DFT results

Compound & Space group & Case & Method & Result & experiment \\
\hline
Ag3AuO6 & P1, triclinic & - & DFT-r2SCAN & average volume per atom 13 A^3/atom & - \\
Co2PtPd & Pmmm, orthorhombic & - & PBEsol+SOC & magnetic moment per atom 1.1 μB/atom & - \\
TmAgTe2 & R-3m & - & HSEsol & calculated band-gap energy 0.0 eV & - \\
CaZn2O3 & Immm, orthorhombic & - & optB88-vdW & average volume per atom 12 A^3/atom & - \\
LuNiGa2 & Cmcm, orthorhombic & - & SevenNet-l3i5 (machine-learned potential) & ΔH_f -0.7 eV per atom & - \\
AlIn2GaP3Sb & Pm, monoclinic & +1.6% biaxial strain in the (001) plane & DFT-HSE06 & calculated minimum direct energy gap 1.068 eV; E_strain 5.908 meV/atom; avg. in-plane stress (+ = tension) 2.309 GPa & - \\
GeSi5 & C222, orthorhombic & +1.5% biaxial strain in the (001) plane & GW (G₀W₀@HSE06) & calculated minimum direct energy gap 1.069 eV & - \\
CsCl-type tin(II) telluride & - & - & DFT-r2SCAN & average volume per atom 29 A^3/atom & SnTe (Fm-3m): volume 31.55 Å³/atom (diffraction) \\